crystal  symmetry  system  functional  remark  result  experiment
face-centered cubic Au  -  -  GGA-PBE  -  electronic density of states near the Fermi level (within about 0.2 eV) 0.291 states/eV per atom; mean Fermi velocity ⟨v_F⟩ 13.32 10⁵ m/s; G_H 19.33 GPa; E_VRH 55.48 GPa; elastic tensor component C11 156.8 GPa; elastic tensor component C12 134.3 GPa  shear modulus = 28 GPa (fcc, 293 K), Young's modulus = 80 GPa (fcc, 293 K), C11 = 192.9 GPa (single crystal), C12 = 157 GPa (fcc, single crystal, 298 K)
CrZn3As2Cl2  No. 35  -  GGA-PBEsol  -  electronic density of states near the Fermi level (within about 0.2 eV) 0.245 states/eV per atom; spin polarisation near the Fermi level 84.48 %; maximum local spin moment 3.307 μB  -
rock-salt CeC  -  -  DFT-LDA  -  electronic density of states near the Fermi level (within about 0.2 eV) 0.833 states/eV per atom; mean Fermi velocity ⟨v_F⟩ 3.119 10⁵ m/s  -
B2 WMo  -  -  GGA-PBE  -  electronic density of states near the Fermi level (within about 0.2 eV) 0.524 states/eV per atom; mean Fermi velocity ⟨v_F⟩ 6.207 10⁵ m/s; total energy with respect to the P21/m structure -10.53 meV per atom  -
Ta3C2  No. 194  -  GGA-PBEsol  -  electronic density of states near the Fermi level (within about 0.2 eV) 0.598 states/eV per atom  -
Cu3PTe4  No. 121  biaxial ε_∥ = +2%, (100) plane  GGA-PBEsol  -  electronic density of states near the Fermi level (within about 0.2 eV) 0.239 states/eV per atom; total energy per atom referenced to zero strain 3.952 meV per atom; avg. in-plane stress (+ = tension) 1.292 GPa  -
As4S3Te3  No. 71  P = 2 GPa  PBE+D3(BJ)  -  electronic density of states near the Fermi level (within about 0.2 eV) 0.499 states/eV per atom  -
NaSr2SiBr  No. 99  cell parameters taken from NaSr2SiI  r²SCAN+D3(BJ)  -  electronic density of states near the Fermi level (within about 0.2 eV) 0.125 states/eV per atom  -
AuInSe2  No. 156  -  r²SCAN  -  electronic density of states near the Fermi level (within about 0.2 eV) 0.163 states/eV per atom; mean Fermi velocity ⟨v_F⟩ 3.490 10⁵ m/s  -
η-AuSn4  No. 68  -  r²SCAN  doubtful  electronic density of states near the Fermi level (within about 0.2 eV) 0.429 states/eV per atom  -
Pb2FeTaO6  Pmm2  -  rSCAN  not the ground state  electronic density of states near the Fermi level (within about 0.2 eV) 0.083 states/eV per atom; spin polarisation near the Fermi level -48.77 %; maximum local spin moment 4.061 μB  Pb2FeTaO6 (alloy, R3m): ordered moment = 3.08 μB (for Fe, 10 K, neutron powder diffraction)
Hf3MoN2  No. 38  +2.4% [001] uniaxial strain  GGA-PBEsol  -  electronic density of states near the Fermi level (within about 0.2 eV) 0.532 states/eV per atom; total energy per atom referenced to zero strain 9.096 meV per atom; uniaxial tensile stress (negative in compression) 8.168 GPa  -
TaS2  No. 166  -  PBE+D3(BJ)  -  electronic density of states near the Fermi level (within about 0.2 eV) 0.478 states/eV per atom  -
HfZrSe3Te  No. 156  biaxial ε_∥ = +0.5%, (0001) plane  r²SCAN+D3(BJ)  -  electronic density of states near the Fermi level (within about 0.2 eV) 0.121 states/eV per atom; total energy per atom referenced to zero strain 0.499 meV per atom; avg. in-plane stress (+ = tension) 0.615 GPa  -
Rb2Ba3Sr3  R3m  -  PBE+SOC  -  electronic density of states near the Fermi level (within about 0.2 eV) 1.450 states/eV per atom  -
Ti2CoCu  No. 123  -  GGA-PBE  -  electronic density of states near the Fermi level (within about 0.2 eV) 1.156 states/eV per atom; mean Fermi velocity ⟨v_F⟩ 2.744 10⁵ m/s  -
Zr2MoTiSe8  -  sheet  WC  doubtful  electronic density of states near the Fermi level (within about 0.2 eV) 0.478 states/eV per atom  -
InSbS4  No. 65  P = 6 GPa  GGA-PBEsol  doubtful  electronic density of states near the Fermi level (within about 0.2 eV) 0.162 states/eV per atom  -
FePt2Pd  No. 123  cell parameters taken from FePt2Ni  GGA-PBEsol  -  electronic density of states near the Fermi level (within about 0.2 eV) 1.123 states/eV per atom; mean Fermi velocity ⟨v_F⟩ 3.231 10⁵ m/s; spin polarisation near the Fermi level -37.08 %; maximum local spin moment 3.049 μB  -
Au3Ag3Sn2  No. 25  P = 2.5 GPa  revPBE  -  electronic density of states near the Fermi level (within about 0.2 eV) 0.303 states/eV per atom  -
CoNiGeSi  Pm  +2% uniaxial strain along [001]  GGA-PBEsol  -  electronic density of states near the Fermi level (within about 0.2 eV) 0.371 states/eV per atom; total energy per atom referenced to zero strain 2.203 meV per atom; uniaxial tensile stress (negative in compression) 3.209 GPa  -
MnFePtNi  Pmmm  +2% biaxial strain in the (100) plane  r²SCAN  not the ground state  electronic density of states near the Fermi level (within about 0.2 eV) 0.786 states/eV per atom; spin polarisation near the Fermi level -53.85 %; maximum local spin moment 3.596 μB  -
GeV3C3Sn  Pmm2  -  GGA-PBEsol  -  electronic density of states near the Fermi level (within about 0.2 eV) 0.542 states/eV per atom  -
2H-NbS2  P63/mmc  at 4 GPa  GGA-PBE  -  electronic density of states near the Fermi level (within about 0.2 eV) 0.843 states/eV per atom  -